Crystal  Space group  System  experimental value  Theory  Remark  Result
SrAg2GeS4  I222  (001) surface, 11.4 Å film  -  r²SCAN+SOC  -  ionization energy 5.19 eV
Cr3Si-type PtV3  -  -  volume 13.95 Å³/atom (diffraction)  vdW-DF-cx  -  V/N 13.6 Å^3/atom
Ir2Ti3W(101)  P4/mmm  8.8 Å thick film  -  r²SCAN+rVV10  -  specific surface energy 3.30 J m-2
Ti2WRh  -  (110) film, about 9 Å thick, with Zr for the outermost Ti  -  HSE  -  WF 4.26 eV
Mn3NiSn8  P422  -  -  MACE-MPA-0 (machine-learned potential)  not the ground state; doubtful: the cell and its end members may not have kept one structure  energy relative to the composition-weighted average of NiSn2 and MnSn2 in their I4/mcm forms 16.25 meV/atom
GeLaRh(11-20)  P63/mmc  4.2 Å thick film  -  optB88-vdW  doubtful: it includes the strain energy of another functional's geometry  specific surface energy 1.20 J m-2
Ir2VZn  P4/mmm  Ga_Zn defect, site fraction 1/8  -  r²SCAN+SOC  -  ΔE_sub -0.48 eV
Ba4OP2(110)  Cmce  13.0 Å thick film  -  HISS+SOC  -  ionization energy 2.72 eV
Al3As6Ga5Sb2  Pm  Se_Sb defect (next to 1 Al and 3 Ga), site fraction 1/4  -  GGA-PBEsol  -  calculated largest gap near EF 0.426 eV; calculated highest occupied to lowest unoccupied eigenvalue gap 0.000 eV
PdAuBi6  R-3  neutral Au-on-Pd antisite, 32-atom cell, from the pure elements  -  HSE  doubtful: it includes the strain energy of another functional's geometry  defect formation enthalpy ΔHf 0.86 eV
MgPd4Sn2Y  R-3m  -  -  r²SCAN+D3(BJ)-ATM  doubtful: it includes the strain energy of another functional's geometry  formation energy -0.78 eV per atom
C4CrNbTa2  R3m  W_Nb defect, site fraction 1/4  -  HSE  -  ΔE_sub 1.79 eV
AuIn2Pd(110)  P4/mmm  4.7 Å thick film  -  HSE12  -  calculated E_gap 0.00 eV
RuTa5(110)  P4/mmm  11.3 Å thick film  -  GGA-PBEsol  -  specific surface energy 2.81 J m-2
PS4Sc  P-1  two-dimensional structure, 1L  -  HISS  -  ionization energy 7.63 eV
AsCu3S4  I-42m  Mg_Cu defect (site 1 of 2), site fraction 1/15  -  HSE  -  mean density of states in a window of roughly ±0.4 eV centred on EF 0.157 states/eV per atom
Ni2P2U(100)  I4/mmm  3.7 Å thick film  -  PBEsol+SOC  -  net magnetic moment μ 0.46 μ_B/atom
hexagonal WSi2  P6222  Sc substituting for W, 1 in 9  -  HSE  doubtful: it includes the strain energy of another functional's geometry  ΔE_sub -0.13 eV
Ta5W4Zn(101)  P4/mmm  12.7 Å thick film  -  vdW-DF3-opt2  doubtful: it includes the strain energy of another functional's geometry  specific surface energy 3.46 J m-2
H2PbAlO2F3  P-1  neutral F interstitial, 36-atom cell, from the pure elements  -  r²SCAN  -  defect formation enthalpy ΔHf 0.00 eV
Ge9Si3Sn4  P1  In_Ge defect (site 7 of 9), site fraction 1/18  -  PBEsol+D3(BJ)  doubtful: it includes the strain energy of another functional's geometry  ΔE_sub 0.62 eV
ZrTiO4  P-421m  -  ZrTiO4 (alloy, Pbcn): formation enthalpy -2024 kJ/mol (298 K, oxide-melt solution calorimetry)  GGA-PBEsol  -  formation energy -3.27 eV per atom
MoNb2S8Ta  Cm  Ta_Nb⁰ defect (site 1 of 2), 24-atom host supercell, chemical potentials taken from the elemental phases  -  SevenNet-0 (machine-learned potential)  doubtful: it includes the strain energy of another functional's geometry  defect formation enthalpy ΔHf -0.10 eV
O6PbSr2Ti  P21/c  N_O defect (site 2 of 3), site fraction 1/24  -  r²SCAN  -  ΔE_sub 5.06 eV
LaFe  R-3m  (11-20) surface, 7.9 Å film  -  HSEsol  doubtful: the result may owe much to the strain of another method's geometry  net magnetic moment μ 0.73 μ_B/atom
Al5As3Sb2  Cm  -  -  LAK  -  calculated largest gap near EF 1.297 eV; calculated highest occupied to lowest unoccupied eigenvalue gap 1.297 eV
MnReTa2  Pmma  -  -  HSE  -  mean density of states in a window of roughly ±0.4 eV centred on EF 0.200 states/eV per atom; isotropic shear modulus μ (Hill approximation) 158.9 GPa; polycrystalline Young's modulus (Hill) 400.1 GPa; frequency of the highest optical mode at Γ in the computed cell 302.5 cm⁻¹; Poisson's ratio from the Hill-averaged bulk and shear moduli 0.259; polycrystalline P-wave velocity 5.451 km/s
Ge2Ti2V(101)  P4/mbm  10.8 Å thick film  -  GGA-PBEsol  -  WF 4.08 eV
Ag2Au6Cu2Mn  C2/m  -  -  GGA-PBEsol  -  net magnetic moment μ 0.37 μ_B/atom
FInO4W  C2/m  N_O defect (site 1 of 3), site fraction 1/16  -  HSE  -  cell length a 9.305 Å; lattice constant b 7.149 Å; cell parameter along the c axis 8.807 Å; d_avg (doped site to nearest atom) 1.856 Å; atomic volume change ΔΩ/Ω0 0.924 %
MgZnSiO4  P2/m  -  -  GGA-PBEsol  -  mean separation ⟨d⟩ between magnesium and its 7 closest neighbors 2.177 Å
fluorite O2U  -  Cl_O defect, site fraction 1/16  -  r²SCAN  -  net μ_spin per cell 17 Bohr magnetons; maximum site-projected spin moment 2.122 Bohr magnetons